DFT results

When Hg3S2Se in Cc is calculated with revPBE, the calculated band gap is 0.00 eV.
We ran HSE03 on a sheet of Pt2SSe3 (on the lattice of Ge2SSe3) (remark: doubtful) and found that its electron affinity is 4.10 eV.
When HfNbO4 in #141 (+1.5% biaxial strain in the (100) plane) is calculated with PBE, the lattice constant c is 10.26 Å, the density is 8.526 g/cm³, the mean distance to the nearest neighbour is 2.191 Å, the shortest distance from Hf to its first shell of neighbours is 2.202 Å, the longest distance from Hf to its first shell of neighbours is 2.209 Å and the strain normal to the (100) plane is -0.817 %.
When InGaAlSb3 in #186 is calculated with PBEsol, the volume is 30.8 Å³ per atom.
We ran PBE on TiSi2O6 in #21 (at 12 GPa) and found that its lattice constant a is 5.015 Å, its lattice constant b is 8.925 Å, its lattice constant c is 5.785 Å, its density is 2.566 g/cm³, its mean distance to the nearest neighbour is 1.616 Å and its mean distance from the Ti site to its 4 nearest neighbours is 1.777 Å.
We ran LAK on aluminum tantalate in #12 (remark: doubtful: it includes the strain energy of another functional's geometry) and found that its energy relative to the Pbcn structure is 4.66 meV/atom.
We ran PBE on BaZnOSe in Pm (+3% biaxial strain in the (001) plane) and found that its longest distance from Zn to its first shell of neighbours is 2.018 Å and its strain normal to the (001) plane is -3.080 %.
We ran PBE on Cu2SnO3 in Cc (remark: doubtful: the gap is so narrow that the bands may be inverted) and found that its mean electron mass is 1.75 electron masses.
We ran PBE+D3(BJ) on HfPtSe4 in #164 and found that its energy of formation is -0.85 eV per atom.
Measurements on Mg2Cu (Fddd) find a = 5.284, b = 9.07, c = 18.25 Å (diffraction, on the paper's own axes). We ran r2SCAN on Mg2Cu in #70 (-2% uniaxial strain along [010]) and found that its lattice constant a is 5.255 Å, its lattice constant b is 8.770 Å, its lattice constant c is 18.23 Å, its density is 3.547 g/cm³, its mean distance to the nearest neighbour is 2.640 Å and its shortest distance from Mg to its first shell of neighbours is 2.660 Å.
We ran LDA on tetragonal tungsten disilicide and found that its density of states at the Fermi level is 0.076 states/eV per atom.
When ordered In0.25Ga0.5Al0.25As in #8 is calculated with PBE, the mean electron mass is 0.05 electron masses.
When Sc5PtSb3 in #193 is calculated with WC, the density of states within about 0.4 eV of the Fermi level is 0.930 states/eV per atom.
When Ta3AlC2 in #194 (+2% biaxial strain in the (0001) plane, other dimensions held) is calculated with RPBE, the density of states within about 0.4 eV of the Fermi level is 0.260 states/eV per atom.
When MgHgCd3S5 in R3m is calculated with PET-OMat-S (machine-learned potential), the shear modulus (Hill average) is 17.55 GPa, the Young's modulus (Hill average) is 47.41 GPa, the Poisson's ratio (Hill average) is 0.351, the longitudinal speed of sound in a polycrystal is 4.043 km/s, the transverse speed of sound in a polycrystal is 1.939 km/s and the elastic Debye temperature is 219.9 K.
When MnPtNiIn in #216 is calculated with PBE (remark: doubtful: it includes the strain energy of another functional's geometry), the energy of formation is -0.25 eV per atom.